First-principles data

Experimentally, Fe2CaP2 (I4/mmm) has a volume of 14.84 Å³/atom (diffraction).
Task: estimate the r²SCAN result for Fe2CaP2 (I4/mmm) (treated as non-magnetic).
Answer: volume 14 Å³/atom

Measurements on LaVO3 (Pnma) find a volume of 12.08 Å³/atom (diffraction).
Task: estimate the PBEsol result for LaVO3 (R-3c).
Answer: volume 12 Å³/atom

Task: estimate the r²SCAN result for Fe2SrO5 (Pbam).
Answer: volume 12 Å³/atom

In the lab, PdH (Fm-3m) shows a volume of 8.12 Å³/atom (diffraction).
Q: What does r²SCAN give for PdH (Fm-3m)?
A: The volume is 9 Å³/atom.

Task: estimate the r²SCAN result for KEuCu2Te4 (P4mm).
Answer: volume 28 Å³/atom

Task: estimate the HSE06 result for TiCa2GeO6 (C2/m).
Answer: volume 11 Å³/atom

Q: What does r2SCAN+rVV10 give for NbHSe2 (R3m) (treated as non-magnetic)?
A: The volume is 17 Å³/atom.

Q: What does r²SCAN give for InAuRb2 (Cmcm)?
A: The volume is 42 Å³/atom.

Task: estimate the PBE result for FeHfB2O6 (R-3).
Answer: volume 10 Å³/atom

When ThAs2 (P4/nmm) is measured, the volume is 23.86 Å³/atom (diffraction).
Task: estimate the r²SCAN result for beta-thorium diarsenide.
Answer: volume 24 Å³/atom

Task: estimate the r²SCAN result for CrB3S6 (R-3).
Answer: volume 20 Å³/atom

Task: estimate the r²SCAN result for K4Fe(CN)5 (Cm).
Answer: volume 20 Å³/atom